Calculated properties

Compound; Symmetry; Case; expt.; Theory; Cell volume per atom [Å³/atom]
1T-TaSe2; P-3m1; -; TaSe2 (P63/mmc): volume 21.58 Å³/atom (diffraction); r²SCAN+rVV10; 22
TaW2Mo; Immm; at 4 GPa; -; HSE; 16
Ag2CuTaTe4; P-42m; -; -; LDA; 28
RuCoNiAl3; P4mm; +2% biaxial strain in the (110) plane; -; rMS-RPBEl; 13
CuNb2Sb3; P-4m2; -; -; r²SCAN-L; 20
CaMg3; P63/mmc; -; -; PET-OMAD-S (machine-learned potential); 26
In2GaAlP3Bi; Cm; -; -; LDA; 25
Cs2AgTlCl4F2; I4/mmm; -; -; GGA-PBEsol; 26